Computed values

Sn3S2Se4 (space group #8), sheet, 2L / MACE-MPA-0+D3(BJ) (machine-learned potential) / cleavage energy Ecl: 0.38 J/m²
NaLiTaNbO6 (space group R3), neutral Li vacancy, 40-atom cell / GGA-PBEsol / average outward displacement of the defect's nearest neighbors: 0.091 Å / maximum host-atom displacement: 0.140 Å
SnGeO4 (space group Cmmm), neutral Sn vacancy, 24-atom cell / HSE (remark: doubtful) / calculated largest energy gap near the Fermi level: 1.455 eV / total spin moment per cell: 4 μ_B
Ru2Al3, (001) film, roughly 7 Å in thickness, outermost Al sites occupied by Ni / GGA-PBE / net spin moment: 0.40 μB/atom
Ge2N2O (space group #36) / GGA-PBEsol (remark: doubtful) / formation energy per atom: -0.67 eV/atom
Al / PET-OMat-S (machine-learned potential) / volume per atom: 16.4 Å³ per atom [lab value: volume 16.41 Å³/atom (diffraction)]
(010) TiW surface (space group #65), 13.7 Å thick / optB88-vdW / workfunction: 4.75 eV
Zn8S4Se3Te (space group #6) / GGA-PBEsol / hole effective mass mh* harmonically averaged over directions: 0.305 m_e